r²SCAN predicts that KBaTiTaO6 (space group R3m, #160) has a V/N of 12.9 Å^3/atom. GGA-PBE predicts that Mg3Sn intermetallic (space group I4/mmm, #139) has a V/N of 22.9 Å^3/atom. r²SCAN predicts that zirconium oxysulfide (ZrOS) (space group P213, #198) has a V/N of 15.6 Å^3/atom. Experiment gives it a volume of 15.40 Å³/atom (diffraction). r²SCAN+rVV10 gives RbGe3NbO9 (space group P-6c2, #188) a V/N of 15.6 Å^3/atom. Experimentally, RbGe3NbO9 (P-6c2) has a volume of 15.52 Å³/atom (diffraction). r²SCAN predicts that La2ZnSi3O10 (space group P-1, #2) has a V/N of 11.7 Å^3/atom. GGA-PBE predicts that Ba2Pb intermetallic (space group P4/nmm, #129) has a V/N of 47.1 Å^3/atom. r²SCAN gives apatite-type Sr5(AsO4)3Cl a V/N of 15.7 Å^3/atom. Experimentally, Sr5(AsO4)3Cl (P63/m) has a volume of 15.61 Å³/atom (298 K, diffraction). r²SCAN predicts that Zintl phase sodium thallide has a V/N of 26.2 Å^3/atom. Experimentally, it has a volume of 26.19 Å³/atom (diffraction). r²SCAN+rVV10 predicts that CsTlRe2O8 (space group R-3) has a V/N of 19.4 Å^3/atom. r²SCAN gives GaCl (space group Cmcm) a V/N of 24.8 Å^3/atom. r²SCAN+rVV10 gives the copper hafnium bromide Cu2HfBr6 (space group R-3, #148) a V/N of 26.5 Å^3/atom. r²SCAN+rVV10 gives NaAsSe2 (space group Cc) a V/N of 25.8 Å^3/atom. Measurements on NaAsSe2 (Pc) find a volume of 25.47 Å³/atom (100 K, diffraction). r²SCAN+rVV10 gives CuAu-type In0.5Ga0.5P a V/N of 22.7 Å^3/atom. HSE predicts that the cesium silver yttrium fluoride Cs2AgYF6 (space group Fm-3m, #225) has a V/N of 20.2 Å^3/atom. r²SCAN gives Th2Rh (space group I4/mcm) a V/N of 25.7 Å^3/atom. GGA-PBEsol gives the rubidium sodium terbium chloride RbNa2TbCl6 (space group R3, #146) a V/N of 28.2 Å^3/atom. r²SCAN+rVV10 gives K4Sr2Sb2O (space group I4/mmm, #139) a V/N of 29.9 Å^3/atom. r²SCAN gives LiGe (space group Cmcm) a V/N of 17.0 Å^3/atom. As measured, LiGe (I41/a) has a volume of 17.23 Å³/atom (293 K, diffraction). r²SCAN predicts that NaRaI3 (space group Pnma) has a V/N of 42.2 Å^3/atom. r²SCAN predicts that LaPdBi2 intermetallic (space group P4/nmm, #129) has a V/N of 27.6 Å^3/atom. r²SCAN predicts that the strontium palladium carbide Sr2PdC3 (space group P-3m1, #164) has a V/N of 21.2 Å^3/atom. r²SCAN+rVV10 gives the barium zinc hydride BaZnH (space group P4/nmm, #129) a V/N of 25.3 Å^3/atom. r²SCAN+rVV10 predicts that InMoS2 (space group P-6m2) has a V/N of 19.7 Å^3/atom. r²SCAN gives the scandium vanadium boride ScVB4 (space group P6/mmm, #191) a V/N of 8.8 Å^3/atom.